DFT results

Au2Ag (Cmcm), (100) surface, 8.2 Å film | HSE06 (remark: doubtful) | vacuum work function: 4.49 eV
NiYb, thin film exposing the (010) face, about 10 Å thick, with copper in place of the outermost nickel | PBEsol (remark: doubtful) | vacuum work function: 3.30 eV
Sr2Pt2In (C2/c), (100) surface, 9.9-Å-thick slab | PBEsol | vacuum work function: 2.87 eV
Co5GeSi4 (P4/m), (110) surface, 18.1-Å-thick slab | r2SCAN | vacuum work function: 4.61 eV
ScInAl, (11-20) film, about 14 Å thick, with Mg for the outermost Al | PBEsol | vacuum work function: 4.14 eV
SrAg2GeSi (I4mm), (100) surface, 6.6 Å film | HISS | vacuum work function: 3.90 eV
Co2AgAl (P3m1), (11-20) surface, 5.4-Å-thick slab | HSE06 | vacuum work function: 4.16 eV
L12 Fe3Ni, (111) surface, 6.0-Å-thick slab | optB86b-vdW | vacuum work function: 5.13 eV
Pt4Pd5Zn4 (I4/m), (110) surface, 13.7 Å film | PBEsol | vacuum work function: 5.06 eV
SrIrCuZn (R3m), (11-20) surface, 8.6-Å-thick slab | HSE06 | vacuum work function: 3.39 eV
Ti2Pd2In, thin film exposing the (100) face, ~11 Å thick, indexed on the ordered crystal's axes, outermost Pd replaced by Pt | PBEsol (remark: doubtful: the cells may be in different spin or electronic states, so their differences needn't come from the stated change) | vacuum work function: 4.12 eV
La3Ru2Cu4 (C2/m), (010) surface, 6.3-Å-thick slab | PBEsol | vacuum work function: 3.57 eV
TaCuZn2 (P4mm), (110) surface, 7.9-Å-thick slab | PBEsol | vacuum work function: 4.44 eV
YNi2Cu4, thin film exposing the (101) face, ~8 Å thick, indexed on the ordered crystal's axes, outermost Cu replaced by Pd | HSE06 | vacuum work function: 4.60 eV
TiNbVIr (F-43m), (110) surface, 13.1-Å-thick slab | SOGGA | vacuum work function: 4.42 eV
WCr2, thin film exposing the (10-10) face, about 8 Å thick, with vanadium in place of the outermost chromium | PBEsol | vacuum work function: 4.49 eV
Hf2RhZn (P4/mmm), (110) surface, 7.0-Å-thick slab | r2SCAN | vacuum work function: 4.21 eV
Sc2FeCo3, thin film exposing the (10-10) face, thickness ≈ 8 Å, indices referred to the ordered cell | HSE06 (remark: doubtful) | vacuum work function: 3.31 eV
rock salt indium monoselenide (Fm-3m), (001) surface, 17.4-Å-thick slab | r²SCAN+SOC | vacuum work function: 4.25 eV [measured: InSe (R3m): work function 4.5 eV ((001) face, XPS secondary-electron cutoff)]
In2Po5, zinc on the indium site in a sheet, site fraction 1/10 | BEEF-vdW | vacuum work function: 4.98 eV
Hf2Ti2C3N (R-3m), (11-20) surface, 4.7-Å-thick slab | r2SCAN | vacuum work function: 3.70 eV
LaYAgCu, thin film exposing the (110) face, about 8 Å thick, with cadmium in place of the outermost silver | HSE06 | vacuum work function: 3.28 eV
Sb4Se3Te3 (Immm), (010) surface, 9.1 Å film | PBEsol | vacuum work function: 4.28 eV
Ti2VMoC4 (R3m), (11-20) surface, 7.5 Å film | PBEsol | vacuum work function: 4.10 eV
elpasolite Rb2NaNiF6, (110) surface, 11.8-Å-thick slab | PBEsol (remark: doubtful) | vacuum work function: 5.62 eV
Ca2Pt2Sn (Immm), (100) surface, 8.9-Å-thick slab | PBEsol | vacuum work function: 3.76 eV
NbRh (Pmma), (001) surface, 4.8 Å film | HSE06 | vacuum work function: 4.32 eV
YIr2O6, thin film exposing the (11-20) face, ~10 Å thick, indexed on the ordered crystal's axes, outermost O replaced by S | PBEsol | vacuum work function: 5.51 eV
Ta2NiGe (P21/m), (001) surface, 13.1 Å film | r2SCAN | vacuum work function: 3.92 eV
La8AgCu2 (C2/m), (110) surface, 5.0-Å-thick slab | PBEsol | vacuum work function: 2.77 eV
TiNbNi2Zn2, thin film exposing the (10-10) face, about 15 Å thick, with platinum in place of the outermost nickel | PBEsol | vacuum work function: 5.01 eV
Au3Ag6In2, thin film exposing the (001) face, ~10 Å thick, indexed on the ordered crystal's axes, outermost Ag replaced by Cu | PBEsol | vacuum work function: 4.66 eV